Simulation summary

Formula, Space group, Case, Functional, Remark, Result, measured
Ge5SeTe4, R3m, -, DFT (r2SCAN), -, calculated minimum direct band gap 1.027 eV, -
NbSnS2Se2, Cm, -, r²SCAN+D3(BJ), -, V/N 23.4 A^3/atom, -
GaAl3O6, R3, under biaxial strain of +0.75% in the (0001) plane, DFT (PBEsol), -, calculated minimum direct band gap 5.015 eV, "GaAl3O6 (alloy, R-3c): band gap = 7.88 eV (film, XPS energy-loss onset)"
BaAg2GeS4, I-42m, under biaxial strain of +2% in the (001) plane, DFT (PBE), -, average electron effective mass 0.20 m_e, -
KAu3S2, C2/m, -, HSE06@PBE, -, calculated minimum direct band gap 2.159 eV, -
Ta3Nb3C2N4, Pm, under biaxial strain of -0.5% in the (010) plane, PET-OMat-S (machine-learned potential), -, elastic strain energy 1.213 meV atom⁻¹; average in-plane stress (tensile positive) -3.129 GPa, -
Ti2SiO6, C2, -, hybrid DFT (HSE06), -, calculated band gap E_g 5.46 eV, -
SrCu2B2O6, I4/mcm, "ε_biax = +3% in the (100) plane, all other strains zero", PET-OMat-S+D3(BJ) (machine-learned potential), not the ground state, elastic strain energy 12.42 meV atom⁻¹; average in-plane stress (tensile positive) 4.998 GPa, -